Simulation summary

NiTi2O10P2 (space group P21/c) by r2SCAN+U (remark: without LO-TO splitting) => ω_max(Γ) 1137 1/cm
PbBiFeTiO6 (space group Imm2) by r2SCAN+U (remark: has imaginary modes; without LO-TO splitting) => ω_max(Γ) 791 1/cm; vs experiment: PbBiFeTiO6 (alloy, P4mm): highest zone-centre phonon = 690.1 cm⁻¹ (fit of the A1(3TO) peak)
Cr2Ge2O7 (space group C2/m) by r2SCAN+U (remark: has imaginary modes; without LO-TO splitting) => ω_max(Γ) 1111 1/cm
Rb2PtC4N4 (space group Imma) by r2SCAN meta-GGA (remark: without LO-TO splitting) => ω_max(Γ) 2220 1/cm
N2H8VO8P2 (space group P4bm) by r2SCAN+U+rVV10 (remark: has imaginary modes; without LO-TO splitting) => ω_max(Γ) 3524 1/cm
Mo6NaCl13 (space group P-1) by r2SCAN+U+rVV10 (remark: without LO-TO splitting) => ω_max(Γ) 391 1/cm
Cs2ZnRu(CN)6 (space group Fm-3m) by r2SCAN meta-GGA (remark: has imaginary modes; without LO-TO splitting) => ω_max(Γ) 2212 1/cm
AuCuF4 (space group P-1) by r2SCAN meta-GGA (remark: without LO-TO splitting) => ω_max(Γ) 512 1/cm
CaLaMnNbO6 (space group Pc) by r2SCAN+U (remark: without LO-TO splitting) => ω_max(Γ) 727 1/cm
NbAg3Te2Se2 (space group Cmm2) by r2SCAN+rVV10 (remark: without LO-TO splitting) => ω_max(Γ) 284 1/cm
SnCsSe3 (space group P-1) by r2SCAN+rVV10 (remark: without LO-TO splitting) => ω_max(Γ) 252 1/cm
MgCsCl3 (space group P63/mmc) by r2SCAN+rVV10 (remark: without LO-TO splitting) => ω_max(Γ) 389 1/cm
Ba3Zn2B3O9F (space group Pnma) by r2SCAN meta-GGA (remark: has imaginary modes; without LO-TO splitting) => ω_max(Γ) 1372 1/cm
Sr(OH)2·H2O (space group Pmc21) by r2SCAN+rVV10 (remark: without LO-TO splitting) => ω_max(Γ) 3776 1/cm
MoAlO3 (space group P21/m) by r2SCAN+U (remark: without LO-TO splitting) => ω_max(Γ) 828 1/cm
RhNiCa2O6 (space group C2/m) by r2SCAN+U (remark: has imaginary modes; without LO-TO splitting) => ω_max(Γ) 679 1/cm